DFT results

Crystal  Symmetry  System  Functional  Result  experiment
InB<sub>2</sub>P<sub>2</sub>As  No. 156  -  DFT (PBEsol)  crystallographic density D<sub>x</sub> 4.693 g/cm^3; mean nearest-neighbour distance 2.094 Å; lattice constant a 3.493 Å; c lattice constant 9.154 Å; B-site bond length averaged over the 4 nearest neighbours 2.087 Å  -
HfNbN  No. 156  -  DFT (PBEsol)  crystallographic density D<sub>x</sub> 11.11 g/cm^3; mean nearest-neighbour distance 2.198 Å; lattice constant a 3.143 Å; c lattice constant 4.986 Å; Nb-site bond length averaged over the 3 nearest neighbours 2.191 Å  -
SrGaSnH  No. 156  -  DFT (PBEsol)  crystallographic density D<sub>x</sub> 5.415 g/cm^3; mean nearest-neighbour distance 2.173 Å; lattice constant a 4.422 Å; c lattice constant 5.017 Å; Sn-site bond length averaged over the 3 nearest neighbours 2.659 Å  a = 4.483, c = 5.191 Å (diffraction)
HfNbSi<sub>2</sub>  No. 123  -  DFT (PBEsol)  crystallographic density D<sub>x</sub> 7.768 g/cm^3; mean nearest-neighbour distance 2.595 Å; lattice constant a 3.673 Å; c lattice constant 5.190 Å; Si-site bond length averaged over the 6 nearest neighbours 2.597 Å  -
defect chalcopyrite zinc aluminum selenide  -  -  DFT (PBEsol)  crystallographic density D<sub>x</sub> 4.380 g/cm^3; mean nearest-neighbour distance 2.414 Å; lattice constant a 5.519 Å; c lattice constant 10.83 Å; Al-site bond length averaged over the 4 nearest neighbours 2.407 Å  density = 4.37 g/cm³ (direct experimental density, not x-ray), a = 5.503, c = 10.9 Å (defect chalcopyrite, 298 K)
B1 indium phosphide  -  -  DFT (PBEsol)  crystallographic density D<sub>x</sub> 5.954 g/cm^3; mean nearest-neighbour distance 2.729 Å; lattice constant a 5.459 Å; P-site bond length averaged over the 6 nearest neighbours 2.729 Å  InP (F-43m): density = 4.79 g/cm³ (300 K)
ZnCd<sub>3</sub>Se<sub>4</sub>  No. 215  -  DFT (PBEsol)  crystallographic density D<sub>x</sub> 5.593 g/cm^3; mean nearest-neighbour distance 2.525 Å; lattice constant a 5.975 Å; mean bond length at the Zn site for 4-fold coordination 2.461 Å; mean bond length at the Cd site for 4-fold coordination 2.632 Å  -
Zn<sub>3</sub>CdO<sub>4</sub>  No. 221  -  DFT (PBEsol)  crystallographic density D<sub>x</sub> 7.194 g/cm^3; mean nearest-neighbour distance 2.207 Å; lattice constant a 4.414 Å; mean bond length at the Cd site for 6-fold coordination 2.207 Å; mean bond length at the Zn site for 6-fold coordination 2.207 Å  -
Cu<sub>2</sub>ICl  No. 115  -  DFT (PBEsol)  crystallographic density D<sub>x</sub> 5.392 g/cm^3; mean nearest-neighbour distance 2.390 Å; mean bond length at the I site for 4-fold coordination 2.547 Å; mean bond length at the Cl site for 4-fold coordination 2.338 Å  -
zinc blende cadmium sulfide  -  under biaxial strain of +2.4% in the (001) plane  DFT (PBEsol)  crystallographic density D<sub>x</sub> 4.788 g/cm^3; mean nearest-neighbour distance 2.536 Å; min. Cd–1NN distance 2.536 Å; maximum first-shell bond length around cadmium 2.536 Å; ε<sub>⊥</sub> (normal to the (001) plane) -3.672 %  unstrained CdS (cubic, F-43m): density = 4.82 g/cm³
TaRhAl<sub>2</sub>  No. 123  -  DFT (PBEsol)  crystallographic density D<sub>x</sub> 9.367 g/cm^3; mean nearest-neighbour distance 2.750 Å; lattice constant a 3.962 Å; c lattice constant 3.816 Å; Ta-site bond length averaged over the 12 nearest neighbours 2.767 Å  -
cubic gallium phosphide  -  -  DFT (PBEsol)  crystallographic density D<sub>x</sub> 4.157 g/cm^3; mean nearest-neighbour distance 2.355 Å; lattice constant a 5.439 Å; Ga-site bond length averaged over the 4 nearest neighbours 2.355 Å  density = 4130 kg/m³ (cubic -43m), a = 5.451 Å (powder X-ray diffraction)
ruthenium disulfide (RuS<sub>2</sub>)  No. 136  -  r2SCAN meta-GGA  crystallographic density D<sub>x</sub> 5.274 g/cm^3; mean nearest-neighbour distance 2.321 Å; lattice constant a 5.341 Å; c lattice constant 3.646 Å; S-site bond length averaged over the 3 nearest neighbours 2.329 Å  RuS2 (laurite, pyrite type, Pa-3): density = 6 g/cm³
B1 strontium telluride  -  under uniaxial strain of -1% in the [001] direction  DFT (PBEsol)  crystallographic density D<sub>x</sub> 4.979 g/cm^3; mean nearest-neighbour distance 3.274 Å; min. Sr–1NN distance 3.274 Å; maximum first-shell bond length around strontium 3.311 Å; mean transverse normal strain 0.108 %  unstrained SrTe (rock-salt, Fm-3m): density = 4.83 g/cm³
HgF2  Fm-3m  -  DFT (PBEsol)  crystallographic density D<sub>x</sub> 9.281 g/cm^3; mean nearest-neighbour distance 2.402 Å; lattice constant a 5.548 Å; Hg-site bond length averaged over the 8 nearest neighbours 2.402 Å  a = 5.537 Å
Cd<sub>2</sub>HgSe<sub>3</sub>  No. 119  -  DFT (PBEsol)  crystallographic density D<sub>x</sub> 6.431 g/cm^3; mean nearest-neighbour distance 2.642 Å; lattice constant a 4.327 Å; c lattice constant 18.27 Å; Hg-site bond length averaged over the 4 nearest neighbours 2.658 Å  -